First-principles data

Calculations on As3Ga5InP3 (space group Pm) (uniaxial [100] strain of -4.5%) with DFT (r2SCAN) yield a calculated minimum direct band gap of 1.141 eV.
Calculations on hcp La (space group P63/mmc) with DFT (PBE) yield a V/N of 39 Å^3/atom. As measured, La (Fm-3m) has a volume of 37.13 Å³/atom (diffraction).
Calculations on AlNbO6Sr2 (space group P4/mmm) (using the Sr2RuNbO6 cell parameters) with PBEsol+U yield a calculated band gap Eg of 2.3 eV.
Calculations on Mg2ZnS3 (space group P-3m1) with DFT (PBE) yield a calculated density of 3.336 g/cc, a mean NN distance of 2.584 angstrom, a unit-cell parameter a of 3.670 angstrom, a cell length c of 8.970 angstrom and a mean bond length between the S site and its 6 nearest neighbours of 2.593 angstrom.
With PBE+U, we obtain for NiO3Sc (space group P4mm) a D(E) averaged from about 0.2 eV below to about 0.2 eV above EF of 0.195 states/eV per atom.
With DFT (r2SCAN), we obtain for wurtzite InSb (space group P63mc) (+1.5% uniaxial strain along [1-100], other dimensions held) a strain energy of 1.697 meV per atom and a uniaxial tensile stress (negative in compression) of 1.038 GPa.
With SevenNet-0+D3(BJ) (machine-learned potential), we obtain for MoSeTe (space group R3m) a single-crystal elastic constant C44 of 10.34 GPa and a ν (Hill average) of 0.344.
Calculations on CoNi2Pt (space group P2/m) with DFT-LDA yield a V/N of 11 Å^3/atom.